Simulation summary

According to LAK, SnAu6Rb2Si [R3m, #160] (remark: doubtful: it includes the strain energy of another functional's geometry) has a ΔE_f of -0.39 eV atom⁻¹.
According to DFT (PBEsol), CoIr4 [R-3m, #166] has a volume of 13.5 Å3/atom.
According to PET-MAD-S 1.6 (machine-learned potential), W4MoTa [C2/m, #12] has a G_H of 107.1 GPa, an E_VRH of 274.6 GPa, a ν_H of 0.283, a polycrystalline longitudinal sound velocity of 4.518 km s⁻¹, an isotropic aggregate V_S of 2.487 km s⁻¹ and a Debye temperature derived from elastic moduli of 326.2 K.
According to DFT-LDA, ZrMoS4 [C2/m] has a N(E) within ~0.2 eV of E_F of 0.644 states/eV per atom.
At the SCAN level, C8H6I4 [P-1] (at 4.5 GPa) shows a directionally averaged hole effective mass (harmonic mean) of 0.818 m0.
According to r2SCAN meta-GGA, B-Ta2O5 (under biaxial strain of -1% in the (100) plane) has a volume of 11.9 Å3/atom. Experimentally, unstrained Ta2O5 (Pmmm) has a volume of 12.73 Å³/atom (diffraction).
At the r2SCAN meta-GGA level, CrB-type VB [Cmcm] (-2.25% uniaxial strain along [100]) shows an a-axis length of 2.965 Å, a b of 8.042 Å, a cell parameter along the c axis of 2.975 Å, a density of 5.783 g/cm^3, a ⟨d_NN⟩ of 2.002 Å and a minimum first-shell distance around B of 1.793 Å. As measured, VB (Cmcm) has a = 3.062, b = 8.05, c = 2.973 Å (295 K, diffraction, on the paper's own axes). As measured, unstrained VB (Cmcm) has a density of 5.6 g/cm³.
At the DFT-LDA level, VS [Pnma] (+1.6% uniaxial strain along [100]) shows a N(E) within ~0.2 eV of E_F of 0.965 states/eV per atom.
According to MS2, HfMnIrGe [F-43m] has a ΔE_f of -0.54 eV atom⁻¹.
According to r2SCAN meta-GGA, Zr4NiN5 [I4/m, #87] has a volume of 11.7 Å3/atom.
According to r2SCAN meta-GGA, Ga7As5Sb2 [R3m, #160] has a ΔE_f of -0.36 eV atom⁻¹.
According to MACE-MPA-0 (machine-learned potential), NbKSe2 [P6_3/mmc, #194] has an elastic constant C44 of 34.35 GPa, a ν_H of 0.261, a polycrystalline longitudinal sound velocity of 4.836 km s⁻¹, an isotropic aggregate V_S of 2.750 km s⁻¹ and a Debye temperature derived from elastic moduli of 319.8 K.